DFT results

formula	symmetry	theory	remark	result	measured
BaAg3Sb2	P6/mmm	r2SCAN	-	theoretical density 7.43 g/cm3; atomisation energy per atom 2.85 eV/atom; density of states at the Fermi level 0.438 per eV per atom	-
2H-MoSeS	P63mc	r²SCAN+rVV10	-	net magnetization 0.00 μ_B/atom	-
KSnSb	R3m	HSE06	-	calculated energy band gap 0.73 eV	KSnSb (P63mc): band gap = 0.54 eV (powder, diffuse reflectance)
SnPbF$_{4}$	No. 166	r2SCAN	-	net magnetization 0.00 μ_B/atom	-
SnTiBa$_{2}$O$_{6}$	No. 166	r2SCAN	-	calculated Kane energy E$_{P}$ of the lowest direct interband transition 0.00 eV	-
D019 Ni$_{3}$Zr	-	r2SCAN	-	ΔE$_{f}$ -0.44 eV/atom	-
AgBr$_{5}$Cl$_{4}$	No. 81	r²SCAN+rVV10	-	theoretical density 3.69 g/cm3; atomisation energy per atom 1.75 eV/atom	-
NiTiNa$_{2}$H$_{6}$	No. 123	r²SCAN+rVV10	the magnetic order is undecided	largest site-resolved magnetic moment 0.37 μ_B; μ_0M_s 0.08 T; absolute spin polarisation at the Fermi level 14 %; energy of the lowest non-ferromagnetic order relative to the ferromagnetic state 2 meV per magnetic atom	-
TiGa$_{2}$F$_{6}$	No. 160	PBEsol	-	cell volume per atom 19.9 A^3/atom	-
Al$_{2}$Pb$_{2}$Sr$_{2}$O$_{7}$	No. 164	HSE06	-	calculated direct gap E$_{g}$^dir 4.24 eV; theoretical density 6.12 g/cm3; E$_{compound}$ − E$_{competing}$ phases 40 meV atom⁻¹	-
SnInHo$_{2}$Ge	No. 65	a learned potential, at 300 K with vibrations, on a structure that the potential relaxed and DFT didn't	-	finite-temperature volume V at 300 K (MLIP, vibrations included) 24.27 A^3/atom	-
AgYSb$_{2}$	No. 129	r²SCAN+rVV10	-	transport spin polarization (negative if minority spins dominate) 0.0 %	-
PdAl	P213	r2SCAN	-	width of the energy window where the principal components of Re ε differ in sign 0.00 eV; metric chroma (C*) 12; lightness L* 75; CIE a* 11; b* 4; lowest principal plasma energy 4.23 eV	-
beta-InSe	No. 194	derived from strained cells' stresses (r²SCAN+rVV10)	-	longitudinal elastic wave velocity v$_{l}$ 3.0 km s⁻¹	-
ilmenite-type ZnSiO3	R-3	a calculation of effective masses (r²SCAN on HSE06's structure, without spin-orbit coupling)	-	m$_{h}$* along the lightest direction 2.07 m_e; maximum eigenvalue of the hole effective-mass tensor 4.92 m_e; energy separation between the highest and second-highest valence bands at the VBM k-point 0.16 eV; closest approach in energy of the next band to the lowest conduction band in the vicinity of the CBM 3.17 eV; minimum VB1–VB2 splitting over states near the VBM 0.00 eV	-
CuLuSi	No. 186	r2SCAN	-	cell volume per atom 17.1 A^3/atom	CuLuSi (P63/mmc): volume = 17.33 Å³/atom (diffraction)